La2AuZnSi2 (P-6m2), (11-20) surface, 4.3 Å film by HSE06 -> electronic DOS in a window of about ±0.2 eV centered on the Fermi energy 0.724 states/eV per atom
VPt2S4Te2 (P-1), neutral Te-on-V antisite, 36-atom cell by r²SCAN+D3(BJ) -> average nearest-neighbor outward relaxation at the defect site 0.178 angstrom, maximum change in position of a host atom 0.362 angstrom
(110) zincblende aluminum arsenide surface, film thickness 4.0 Å by PBEsol+D3(BJ) -> EA 3.75 eV; vs measured: AlAs (F-43m): electron affinity 3.5 eV (approximate value)
Ti$_2$TaCo$_7$Pt$_2$ (P2/m, No. 10) by PBEsol (remark: doubtful: it relaxed to a cell whose proportions differ from the given one's by over 8%) -> electronic DOS in a window of about ±0.4 eV centered on the Fermi energy 1.036 states/eV per atom
(100) InGa$_4$As$_2$Sb$_3$ surface (I-4m2, No. 119), film thickness 8.5 Å by r²SCAN -> surface energy 0.52 J/m2
ZrCuAl (P-62m), (10-10) surface, 5.7 Å film by HSE06 -> WF 3.39 eV
CdZn$_6$S$_7$ (C2, No. 5) by HISS -> computed width of the largest electronic gap close to E$_F$ 3.661 eV, computed HOMO-LUMO energy gap ΔE$_{HL}$ 3.661 eV
TiWNi$_2$Si$_2$ (P2$_1$/m, No. 11) by SevenNet-0 (machine-learned potential) -> polycrystalline shear modulus in the Voigt-Reuss-Hill approximation 51.38 GPa, VRH-averaged elastic modulus E 142.2 GPa, Poisson's ratio (Hill) 0.384, polycrystalline longitudinal sound velocity 5.628 km/s, isotropic aggregate V$_S$ 2.446 km/s, Debye temperature (elastic) 349.3 K
(11-20) MgCd$_4$S$_2$Te$_3$ surface (R3m, No. 160), film thickness 8.8 Å by HSE06 -> EA 3.73 eV
L12 Fe$_3$Ga (Pm-3m, No. 221), gallium-site ruthenium, 1 in every 8 substituted by PBEsol (remark: doubtful) -> electronic DOS in a window of about ±0.4 eV centered on the Fermi energy 0.872 states/eV per atom, spin polarization around the Fermi energy -5.32 %, net μ$_{spin}$ per cell 49.73 μ_B, maximum local spin moment 2.263 μ_B
AgCu$_2$BiF$_8$ (I-4, No. 82) by HSE06 (remark: doubtful) -> computed width of the largest electronic gap close to E$_F$ 3.178 eV
Cd$_3$PCl$_3$ (Pm, No. 6), cadmium-site zinc (site 2 of 3), 1 in every 12 substituted by r²SCAN -> substitutional energy -0.12 eV
CsKPdH$_2$ (I4mm, No. 107) by HSEsol -> computed band gap E$_g$ 1.64 eV
VSb$_2$Se$_4$ (P-1, No. 2), vanadium-site tungsten (site 1 of 2), 1 in every 4 substituted by rVV10 -> a 3.942 angstrom, b lattice parameter 6.946 angstrom, lattice constant c 14.22 angstrom, ⟨d⟩ from the doped site to its 6 NNs 2.611 angstrom, atomic volume change ΔΩ/Ω$_0$ -1.306 %
PbSi$_2$Ge$_2$O$_9$ (Ama2, No. 40) by PBEsol -> electron band mass 0.83 m_0
(010) Al$_3$BNP$_3$ surface (Cm, No. 8), film thickness 8.7 Å by LDA -> EA 4.65 eV
In$_4$Al$_2$P$_3$As$_3$ (Pmm2, No. 25), neutral arsenic-on-indium antisite defect (site 3 of 4), 24-atom supercell by PBE0 -> computed width of the largest electronic gap close to E$_F$ 1.275 eV, computed HOMO-LUMO energy gap ΔE$_{HL}$ 1.275 eV
Zn$_2$CdHgTe$_2$Se$_2$ (C2, No. 5) by r²SCAN -> average volume per atom 28.7 Å³ per atom
Ca3PdGa3Ge2 (P-62m), (10-10) surface, 17.9 Å film by MS-PBEl -> electronic DOS in a window of about ±0.2 eV centered on the Fermi energy 0.451 states/eV per atom
Cu2MoCl6 (R3), sheet, 2 layers by HSE06+D3(BJ) (remark: doubtful) -> computed band gap E$_g$ 0.66 eV
(11-20) RuIr$_3$ surface (R-3m, No. 166), film thickness 6.7 Å by r²SCAN -> surface energy 3.10 J/m2
CaLa$_2$ZrO$_6$ (P2$_1$/c, No. 14), oxygen-site fluorine (site 3 of 3), 1 in every 24 substituted by mBEEF -> computed width of the largest electronic gap close to E$_F$ 4.101 eV, computed HOMO-LUMO energy gap ΔE$_{HL}$ 0.681 eV
post-perovskite magnesium metagermanate (Cmcm, No. 63) by HSE06 -> computed width of the largest electronic gap close to E$_F$ 4.746 eV, computed HOMO-LUMO energy gap ΔE$_{HL}$ 4.746 eV; vs measured: MgGeO3 (Pbca): optical gap 5.68 eV (polycrystal, 295 K, diffuse reflectance)
(0001) trigonal Na$_3$InCl$_6$ surface (P-31c, No. 163), film thickness 6.2 Å by HSE12s -> EA 2.35 eV